Simulation summary

YOI (Pmmn)
functional: rVV10
remark: without LO-TO splitting
highest optical phonon frequency at Γ: 497 1/cm

VIrSi (F4̄3m)
functional: PET-OMat-S (machine-learned potential)
remark: without LO-TO splitting
highest optical phonon frequency at Γ: 310 1/cm

GaAlB2P4 (Amm2)
functional: PET-OMAD-S (machine-learned potential)
remark: without LO-TO splitting
highest optical phonon frequency at Γ: 659 1/cm

ordered Sc₃Cu₂Al₀.₅In₀.₅ (I4/mmm)
functional: PET-OMat-S (machine-learned potential)
remark: without LO-TO splitting
highest optical phonon frequency at Γ: 265 1/cm

ordered MgAs₀.₅P₃.₅ (P1), (001) in-plane biaxial strain of -1%
functional: PET-MAD-S 1.6 (machine-learned potential)
remark: without LO-TO splitting
highest optical phonon frequency at Γ: 459 1/cm

NiAu₃In₂ (P3̄m1)
functional: HISS
remark: without LO-TO splitting
highest optical phonon frequency at Γ: 159 1/cm

Bi2SnSe5 (P1)
functional: r²SCAN+D3(BJ)
remark: without LO-TO splitting
highest optical phonon frequency at Γ: 246 1/cm

ordered NaInSi₀.₅Ge₁.₅O₆ (P1)
functional: PBEsol
remark: without LO-TO splitting
highest optical phonon frequency at Γ: 969 1/cm

MoIr₂CuAl₄ (P4mm)
functional: PBEsol
remark: without LO-TO splitting
highest optical phonon frequency at Γ: 427 1/cm

Ca₃Cd₂Cu₂As₄ (P3̄m1), (112̄0) in-plane biaxial strain of -1.5%
functional: r2SCAN
remark: without LO-TO splitting
highest optical phonon frequency at Γ: 249 1/cm

MgHf₃N₄ (Pm3̄m)
functional: HISS
remark: without LO-TO splitting
highest optical phonon frequency at Γ: 573 1/cm

Hf2TiNbN (P4/mmm)
functional: PBEsol
remark: without LO-TO splitting
highest optical phonon frequency at Γ: 615 1/cm

NbTi2AlB (P4/mmm), on the lattice of HfTi2AlB
functional: PET-MAD-S 1.6 (machine-learned potential)
remark: without LO-TO splitting
highest optical phonon frequency at Γ: 690 1/cm

Gd₃ScO (Pm3̄m), (001) in-plane biaxial strain of -1.2%
functional: r2SCAN
remark: not the ground state; without LO-TO splitting
highest optical phonon frequency at Γ: 284 1/cm

pyrite-type SiN₂, (001) in-plane biaxial strain of +2.4%
functional: r2SCAN
remark: without LO-TO splitting
highest optical phonon frequency at Γ: 986 1/cm

SrMgZnGa₂ (I4̄m2), at 2 GPa
functional: HSE06
remark: without LO-TO splitting
highest optical phonon frequency at Γ: 253 1/cm

TiTaMo₆ (Amm2)
functional: EAM (force field)
remark: without LO-TO splitting
highest optical phonon frequency at Γ: 296 1/cm

HfAlC₂ (P4/mmm), uniaxial [001] strain of -1.2%
functional: HSE06
remark: without LO-TO splitting
highest optical phonon frequency at Γ: 688 1/cm

Pt₂P₃N (P2₁), uniaxial [010] strain of -1.5%
functional: PBEsol
remark: without LO-TO splitting
highest optical phonon frequency at Γ: 694 1/cm

ordered Ga₀.₇₅Al₀.₂₅P₀.₂₅Sb₀.₇₅ (Amm2)
functional: HSE06
remark: without LO-TO splitting
highest optical phonon frequency at Γ: 359 1/cm

In₄N₃P (Pm)
functional: PET-MAD-S 1.6+D3(BJ) (machine-learned potential)
remark: without LO-TO splitting
highest optical phonon frequency at Γ: 554 1/cm

ordered Mg₀.₅Zn₀.₅Se (R3m), (0001) in-plane biaxial strain of -1.5%
functional: PBEsol
remark: without LO-TO splitting
highest optical phonon frequency at Γ: 302 1/cm

ScInAlN3 (P3m1), -0.75% uniaxial strain along [1-100]
functional: r2SCAN
remark: without LO-TO splitting
highest optical phonon frequency at Γ: 687 1/cm

CuAlBi (P6₃mc)
functional: PET-OMAD-S (machine-learned potential)
remark: without LO-TO splitting
highest optical phonon frequency at Γ: 245 1/cm

Pb₂TiNbO₆ (P4/mmm), (001) in-plane biaxial strain of -1%
functional: PBEsol
remark: without LO-TO splitting
highest optical phonon frequency at Γ: 612 1/cm

AgC₂N₃ (Cmcm)
functional: MACE-MPA-0+D3(BJ) (machine-learned potential)
remark: doubtful: it relaxed to a cell whose proportions differ from the given one's by over 8%; without LO-TO splitting
highest optical phonon frequency at Γ: 2345 1/cm

WSi3C4 (Amm2), -1.5% biaxial strain in the (001) plane
functional: PBEsol
remark: without LO-TO splitting
highest optical phonon frequency at Γ: 824 1/cm

TiMo₂Pt (F4̄3m)
functional: PBEsol
remark: without LO-TO splitting
highest optical phonon frequency at Γ: 227 1/cm

Lu3C (Immm), on the lattice of Y3C
functional: r2SCAN
remark: without LO-TO splitting
highest optical phonon frequency at Γ: 385 1/cm

C40 WSi₂, uniaxial [11̄00] strain of +1%
functional: r2SCAN
remark: without LO-TO splitting
highest optical phonon frequency at Γ: 423 1/cm
experiment: WSi2 (I4/mmm): highest zone-centre phonon = 450 cm⁻¹ (film, Raman scattering)

Ga₂S₃ (Imm2)
functional: PET-OMAD-S (machine-learned potential)
remark: without LO-TO splitting
highest optical phonon frequency at Γ: 389 1/cm
experiment: Ga2S3 (Cc): highest zone-centre phonon = 411 cm⁻¹ (powder, infrared spectroscopy)

WTeCl₄ (P1̄)
functional: rev-vdW-DF2
remark: without LO-TO splitting
highest optical phonon frequency at Γ: 369 1/cm